L10 PtCo (space group P4/mmm, tetragonal)
functional: OFR2
remark: not the ground state
atomic volume: 13.0 Å³/atom
measured: volume = 13.34 Å³/atom (diffraction)

Fe6AlGe (space group P4/mmm, tetragonal)
functional: r²SCAN
cell length a: 3.649 angstrom
cell length c: 7.301 angstrom
theoretical density: 7.424 g/cm3
average nearest-neighbor distance ⟨dNN⟩: 2.580 angstrom

GdSn3 (space group P4/mmm, tetragonal)
functional: HSE06
calculated bandgap energy: 0.00 eV

UPt2Sn (space group P63/mmc)
functional: BEEF-vdW
density of states within about 0.2 eV of the Fermi energy: 1.330 states/eV per atom
spin polarization near the Fermi level: 45.26 %
largest local magnetic moment (spin contribution): 2.155 μB